CaMg6Ga2 in P4/mmm was studied in DFT-r2SCAN, where its B0 equals 43 GPa.

Within r²SCAN+rVV10, BaBiAuSe3 in P21/m is found to have a B0 of 42 GPa.

Within DFT-r2SCAN, HfZrW4 in F-43m is found to have a B0 of 227 GPa.

Within DFT-r2SCAN, SmPdAs in P63mc is found to have a B0 of 106 GPa.

Within DFT-r2SCAN, SrCa2F7 in Cm is found to have a B0 of 80 GPa.

Ti3Nb3Pt2 in R32 was studied in DFT-r2SCAN, where its B0 equals 197 GPa.

Within DFT-r2SCAN, YRh2B2 in Fddd is found to have a B0 of 185 GPa.

Within DFT-r2SCAN, V2Mo2C3 in C2/m is found to have a B0 of 254 GPa.

Within DFT-r2SCAN, Ba2Ru4Ge3As in Amm2 is found to have a B0 of 69 GPa.

Y4RuCu2In in R-3m was studied in DFT-r2SCAN, where its B0 equals 80 GPa.

Within DFT-r2SCAN, Sc4Mg3Bi in C2/m is found to have a B0 of 54 GPa.

CaMg2SbAs in P3m1 was studied in r²SCAN+rVV10, where its B0 equals 50 GPa.

Within DFT-r2SCAN, strontium selenate (SrSeO4) in I41/amd is found to have a B0 of 66 GPa.

Within DFT-r2SCAN, K2OsNCl5 in Pnma is found to have a B0 of 15 GPa.

HfTiPd4Zn2 in P4/mmm was studied in DFT-r2SCAN, where its B0 equals 166 GPa.

Ca2BiAs2 in P4/mbm was studied in r²SCAN+rVV10, where its B0 equals 55 GPa.

Ca3YTe4 in Cmmm was studied in r²SCAN+rVV10, where its B0 equals 48 GPa.

Within r²SCAN+U, Mg14NiCrO16 in Pmmm is found to have a B0 of 168 GPa.

Within r²SCAN+rVV10, C8H7Co2O6P in Cc is found to have a B0 of 28 GPa.

Within DFT-r2SCAN, BaGe6 in Cmcm is found to have a B0 of 56 GPa.

Mg4TiNb3N8 in R-3m was studied in DFT-r2SCAN, where its B0 equals 223 GPa.

BiB2O4F in P32 was studied in DFT-r2SCAN, where its B0 equals 97 GPa.

Zr3Mn2Ga6 in Pmmn was studied in DFT-r2SCAN, where its B0 equals 103 GPa.

Within r²SCAN+rVV10, ZrSeS in P21/m is found to have a B0 of 34 GPa.

Within DFT-r2SCAN, SrLaS2F in P4/nmm is found to have a B0 of 59 GPa.

BaLa2PdO5 in P4/mbm was studied in DFT-r2SCAN, where its B0 equals 123 GPa.

Within DFT-r2SCAN, NdNiIn in P-62m is found to have a B0 of 84 GPa.

Zr6CoPd in I4/mmm was studied in DFT-r2SCAN, where its B0 equals 110 GPa.

Zr3PbO in Cmcm was studied in DFT-r2SCAN, where its B0 equals 136 GPa.

terbium titanate (Tb2Ti2O7) in Fd-3m was studied in DFT-r2SCAN, where its B0 equals 207 GPa. As measured, it has a bulk modulus of 199 GPa (high-pressure X-ray diffraction).

AgMn4Se8 in F-43m was studied in DFT-r2SCAN, where its B0 equals 49 GPa.

BaMg2Cu2 in C2/m was studied in DFT-r2SCAN, where its B0 equals 34 GPa.